F₈SeSi [P-1, triclinic] by r2SCAN+rVV10 -> calculated bandgap energy 5.94 eV
BiFFeMoO₆Pb [Cc, monoclinic] by r2SCAN+rVV10 -> calculated bandgap energy 0.74 eV
F₁₄H₄NRbSi [I-4, tetragonal] by GW (G0W0 from r2SCAN) -> calculated bandgap energy 10.40 eV
GeSe₄Zn₂ [I-4, tetragonal] by HSE06 -> calculated bandgap energy 2.04 eV
spinel magnesium scandium selenide [Fd-3m, cubic] by G0W0 with spin-orbit coupling -> calculated bandgap energy 2.66 eV; vs lab value: band gap 2.3 eV (powder, optical absorption)
Ti2VAl [Fm-3m] by r2SCAN -> calculated bandgap energy 0.00 eV
Be₂MgN₂ [P-3m1, trigonal] by HSE06 -> calculated bandgap energy 5.40 eV
Cu3O4 [I41/amd] by r2SCAN+U -> calculated bandgap energy 0.39 eV
HfO₆Ti₂ [P2/c, monoclinic] by r2SCAN -> calculated bandgap energy 3.41 eV
Mn₂S₅SiZn [Pmn2₁, orthorhombic] by r2SCAN+rVV10 -> calculated bandgap energy 1.39 eV
Li₃FeN₂ (lithium iron nitride) [Ia-3, cubic] by HSE06 -> calculated bandgap energy 2.64 eV
monoclinic indium vanadate [C2/m, monoclinic] by DD-RSH-CAM with spin-orbit coupling -> calculated bandgap energy 6.28 eV
S₂Sb₂Te [Pnma, orthorhombic] by G0W0 with spin-orbit coupling -> calculated bandgap energy 1.71 eV
Mg₃O₅Sr₂ [Cmcm, orthorhombic] by r2SCAN -> calculated bandgap energy 3.51 eV
In₂P₂TeZn [Pmn2₁, orthorhombic] by r2SCAN+rVV10 -> calculated bandgap energy 1.13 eV
Al₅Fe₂Ge₃ [Cmc2₁, orthorhombic] by r2SCAN -> calculated bandgap energy 0.00 eV